Computed values

Q: What does SevenNet-0 (machine-learned potential) give for Sr₃CaHF₇ in Amm2, No. 38?
A: The bulk modulus is 66 GPa.

Task: estimate the DFT-PBE result for rocksalt indium nitride (at a pressure of 3 GPa).
Answer: volume 12.8 Å³ per atom
Experiment gives InN (P63mc) at ambient pressure a volume of 15.39 Å³/atom (diffraction).

Q: What does PET-MAD-S 1.6 (machine-learned potential) give for ordered Mg₀.₅Zn₀.₅TiO₃ in R3, No. 146 (-0.5% equibiaxial strain in (0001))?
A: The energy relative to the unstrained cell is 0.645 meV/atom and the mean in-plane stress, positive in tension is -2.023 GPa.

Q: What does PET-OMat-S (machine-learned potential) give for Zr₂AgNi in P4/mmm, No. 123?
A: The bulk modulus is 110 GPa.

Q: What does DFT-PBEsol give for a two-dimensional structure of IrAsI (in-plane εxx = εyy = +1.5%)?
A: The computed band gap is 0.00 eV.

Q: What does B3LYP give for TiGeO₄ in Cmmm, No. 65 (+0.8% equibiaxial strain in (001))?
A: The computed band gap is 3.09 eV.

Q: What does DFT-r2SCAN give for Pb₂SO₅ in C2/m, No. 12 (remark: doubtful)?
A: The hole mass (harmonic mean over directions) is 1.815 m_e.

Q: What does LAK give for ordered Ba₁.₅Sr₁.₅SnS in P4̄m2, No. 115 (remark: doubtful: so small a gap may close between the k-points)?
A: The computed band gap is 0.02 eV.

Task: estimate the DFT-PBEsol result for ordered Mg₀.₃₇₅Cd₀.₆₂₅ in P3m1, No. 156 (under uniaxial strain of -3% in the [11̄00] direction) (remark: doubtful: the k-mesh, or the interpolation on it, may be too coarse).
Answer: density of states within about 0.2 eV of the Fermi level 0.331 states/eV per atom

Q: What does PET-OMat-S (machine-learned potential) give for Au3CuNi2Sn2 in Amm2?
A: The volume is 17.2 Å³ per atom.

Q: What does DFT-PBE give for ZrTi₂Mo₃N₆ in P3m1, No. 156?
A: The volume is 10.3 Å³ per atom.

Task: estimate the DFT-PBEsol result for V3O4 in Fd-3m (+2.4% biaxial strain in the (001) plane, other dimensions held).
Answer: density of states within about 0.4 eV of the Fermi level 0.831 states/eV per atom, spin polarisation near the Fermi level 65.52 %, largest spin moment on one atom 2.052 μB, energy relative to the unstrained cell 2.644 meV/atom and mean in-plane stress, positive in tension 2.082 GPa

Q: What does DFT (LDA) give for ordered Hf₀.₂₅Zr₀.₇₅Se₂ in P4̄m2, No. 115 (at a pressure of 0.5 GPa)?
A: The change in volume is -0.545 %.

Task: estimate the PBE0@PBE result for ordered Mg₀.₅Zn₀.₅Se in R3m, No. 160 (at a pressure of 4.5 GPa).
Answer: computed band gap 3.66 eV

Task: estimate the DFT-PBE result for Ge₆SSe₂Te₃ in C2/m, No. 12 (at a pressure of 1.5 GPa).
Answer: volume 23.8 Å³ per atom

Q: What does DFT-PBE give for Sc₅InN₆ in C2/m, No. 12 (+1.6% equibiaxial strain in (001))?
A: The lattice constant a is 16.95 Å, the lattice constant b is 3.276 Å, the lattice constant c is 5.541 Å, the density is 4.868 g/cm³, the mean distance to the nearest neighbour is 2.240 Å and the shortest distance from In to its first shell of neighbours is 2.308 Å.

Q: What does SCAN give for HfSi (hafnium monosilicide) in Cmmm, No. 65?
A: The density of states within about 0.2 eV of the Fermi level is 0.381 states/eV per atom.

Task: estimate the DFT-r2SCAN result for NbMo₅N₆ in C2/m, No. 12 (under uniaxial strain of +3% in the [001] direction).
Answer: lattice constant a 12.45 Å, lattice constant b 2.840 Å, lattice constant c 7.789 Å, density 8.816 g/cm³, mean distance to the nearest neighbour 2.162 Å and shortest distance from Mo to its first shell of neighbours 2.142 Å

Task: estimate the DFT-PBEsol result for Fe₅Co₃PtNi in Amm2, No. 38 (-1% equibiaxial strain in (001)).
Answer: volume 11.3 Å³ per atom

Task: estimate the DFT-PBEsol result for YF₃ (yttrium fluoride) in Pm3̄m, No. 221.
Answer: shear modulus (Hill average) 30.14 GPa, Young's modulus (Hill average) 80.11 GPa, elastic constant C11 209.7 GPa, elastic constant C12 12.32 GPa and elastic constant C44 9.61 GPa

Q: What does r2SCAN+rVV10 give for Ti₃MoSi₃Ge in Pm, No. 6 (under uniaxial strain of -1% in the [100] direction)?
A: The density of states within about 0.2 eV of the Fermi level is 0.504 states/eV per atom.

Task: estimate the DFT-PBEsol result for SiZrCN in P4/mmm, No. 123.
Answer: elastic constant C13 80.62 GPa, elastic constant C33 338.2 GPa, elastic constant C44 101.8 GPa, Poisson's ratio (Hill average) 0.211, longitudinal speed of sound in a polycrystal 8.845 km/s and transverse speed of sound in a polycrystal 5.353 km/s

Q: What does DFT-r2SCAN give for delafossite ScCuO₂ in R3̄m, No. 166 (at a pressure of 4.5 GPa) (remark: doubtful)?
A: The hole mass (harmonic mean over directions) is 0.947 m_e.

Task: estimate the PBE+D3(BJ) result for SnSSe in Cm.
Answer: shortest distance from Sn to its first shell of neighbours 2.592 Å and longest distance from Sn to its first shell of neighbours 2.714 Å